According to PBE, HfTiN$_{2}$ [P$\bar{6}$m2, #187] (uniaxial strain ε = +2% along [1$\bar{1}$00]) has a volume per atom of 10.9 A^3/atom.
According to r²SCAN, Ga4PAsSb2 [Pm] (-2.4% uniaxial strain along [100]) has a volume per atom of 24.8 A^3/atom.
According to MACE-MPA-0 (machine-learned potential), Sn$_{2}$Si$_{3}$C$_{5}$ [R3m, #160] (+3% isotropic strain within the (10$\bar{1}$0) plane) has a volume per atom of 13.3 A^3/atom.
According to WC, HgCdSe$_{2}$ [P3m1, #156] has a volume per atom of 28.7 A^3/atom.
According to r²SCAN, L12 TiZn$_{3}$ [Pm$\bar{3}$m, #221] has a volume per atom of 14.6 A^3/atom. Measurements on it find a volume of 15.20 Å³/atom (diffraction).
According to PET-OMAD-S (machine-learned potential), CdHgTe$_{2}$ [P3m1, #156] has a volume per atom of 34.4 A^3/atom.
At the PET-OMAD-S (machine-learned potential) level, InAl$_{2}$Sb$_{3}$ [P1, #1] shows a volume per atom of 30.8 A^3/atom.
At the PBE+D3(BJ) level, MoSSe [P$\bar{3}$m1, #164] shows a volume per atom of 18.5 A^3/atom.